First-principles data

formula  space group  case  theory  remark  calculated band gap [eV]  lab value
CdSnS₂  P4/mmm, tetragonal  on the lattice of CdPbS2  HSE  -  0.00  -
GeSi₈C  R3m, rhombohedral  -  HSE12  -  0.00  -
rock-salt AlN  -  -2.4% biaxial strain in the (001) plane  HSE  -  5.99  unstrained AlN (P63mc): band gap = 6.02 eV (298 K, direct)
3R-MoSSe  R3m  at 4 GPa  DD-RSH-CAM  -  1.03  MoSSe (P3m1): band gap = 1.96 eV (film, 1 layer, 13 K, scanning tunnelling spectroscopy)
Al₃PAs₂  P3m1, trigonal  at 1.5 GPa  HSE  -  2.04  -
GaSbSe₄  P4̄2c, tetragonal  on the lattice of GaPSe4  TPSSh  -  1.94  -
Sc₂CuAl₃  Cm, monoclinic  on the lattice of Y2CuAl3  GGA-PBEsol  -  0.00  -
Ba4PbO5  I4  +1% biaxial strain in the (001) plane  GGA-PBEsol  -  2.32  -
CaTiF₆  Fm3̄m, cubic  -  HSE  -  7.07  -
Ba₂GeO₄  I4/mmm, tetragonal  -  GGA-PBEsol  -  2.47  -
SbGaSe₂Te  Cm, monoclinic  -  r2SCAN+rVV10  doubtful: the gap is so narrow that the bands may be crossed or inverted  0.11  -
Cu₃Al  I4/mmm, tetragonal  -  OFR2  -  0.00  -
Ge₄PbC₃  P3m1, trigonal  on the lattice of Ge4SnC3  LAK  -  0.00  -
Ti₂Ni  I4/mmm, tetragonal  on the lattice of Ti2Au  HSE  -  0.00  -
GeSe₂  R3̄m, rhombohedral  -  HSE  -  0.00  GeSe2 (amorphous): optical gap = 2.18 eV (298 K, Tauc gap)
Rb₂PdO₂  Cmc2₁, orthorhombic  -  HLE17  -  1.50  -
SrMgSe2  R3m  -  PBEsol+D3+SOC  -  1.93  -
NbRhSn  F4̄3m, cubic  -  WC  -  0.62  -
Y₂S₃  C2/c, monoclinic  -  HSE  -  2.73  Y2S3 (monoclinic, P21/m): band gap = 2.58 eV
Zr3NiO  Cmcm  +2% biaxial strain in the (001) plane, other dimensions held  HISS  -  0.00  -
Rb2NbSeBrCl4  I4mm  -  HSE  -  2.58  -
ordered Mg₀.₂₅Zn₀.₂₅Cd₀.₅Te  Cm, monoclinic  -  evGW0@PBEsol  -  1.91  -
MgCdZn2S4  Cm  +1.6% biaxial strain in the (001) plane  HSE  -  3.03  -
CoNi₂Cu₃Zn₃Al₃  Cmm2, orthorhombic  -  HSE  -  0.00  -
InGa₂N₂As  P3m1, trigonal  +2.4% biaxial strain in the (10-10) plane  HSE  -  0.00  -
monoclinic Ga₂S₃  -  -  HSE  -  2.92  band gap = 3.2 eV
Na₂ZnSnSe₄  I4̄2m, tetragonal  -  N12-SX  -  1.76  -
Cd3Hg2STe4  R3m  -  HSE  -  0.59  -
Au₄Ag₃  I4/mmm, tetragonal  -  GGA-PBEsol  -  0.00  -
post-perovskite MgGeO₃  Cmcm, orthorhombic  -1% biaxial strain in the (100) plane  r²SCAN  -  3.79  unstrained MgGeO3 (Pbca): optical gap = 5.68 eV (polycrystal, 295 K, diffuse reflectance)
ordered Ta₀.₇₅Nb₀.₂₅CoGe  P4̄3m, cubic  +1% uniaxial strain along [110], other dimensions held  HSE  -  1.71  -
211 MAX phase Hf₂AlC  -  -  HSE  -  0.00  -